Calculated properties

Within PBE+D3(BJ), a freestanding sheet of monoclinic NbWS4 (Cm) (2-layer stack) is found to have an energy of cleavage of 0.62 J/m^2. Within PBE, germanium replacing silicon in rhombohedral Li4Rh2HgSi (R3m) (substituted fraction x = 1/4) (remark: doubtful: it includes the strain energy of another functional's geometry) is found to have an energy of substitution of 0.26 eV. triclinic HfGeSi2N4O2 (P1) was studied in MACE-MPA-0 (machine-learned potential), where its aggregate shear-wave velocity V_S equals 2.790 km/s and its Debye temperature from elastic constants equals 387.7 K. A neutral vacant tellurium site (next to 3 Sb) in rhombohedral BiSbTe3 (R3m) (35-atom supercell, referenced to the pure elements) was studied in PET-OMat-S+D3(BJ) (machine-learned potential), where its formation energy equals 1.53 eV. The (11-20) surface of PbSiC2 (R3m) (10.2 Å film) was studied in PBE+D3, where its work function Φ equals 4.36 eV. Within PBEsol, wolframite-type scandium orthotantalate (P2/c) is found to have a minimum nearest-neighbour distance of 1.897 Å. Ta3CN2 (Amm2) was studied in PET-OMAD-S (machine-learned potential), where its V/N equals 11.5 Å3/atom. Nitrogen replacing oxygen in tetragonal CsOs2O6 (I41/amd) (substituted fraction x = 1/24) was studied in r²SCAN, where its density of states within about 0.4 eV of the Fermi energy equals 0.511 states/eV per atom. The (111) face of cubic diruthenium phosphide (Ru2P) (Fm-3m) (6.3 Å thick) was studied in r²SCAN+rVV10, where its work function Φ equals 4.75 eV. A freestanding sheet of rhombohedral gallium monosulfide (GaS) (R-3m) (1-layer slab) was studied in LDA (VWN), where its calculated smallest direct gap equals 2.346 eV. When GaS (3-layer polytype, R-3m) is measured, the band gap is 2.55 eV (film, room-temperature photoluminescence). monoclinic NbWSi4 (C2/m) was studied in PBEsol, where its enthalpy of formation equals -0.51 eV/atom. The (110) face of tetragonal WGeSi (I4mm) (9.3 Å thick) was studied in r²SCAN, where its density of states within about 0.2 eV of the Fermi energy equals 0.548 states/eV per atom.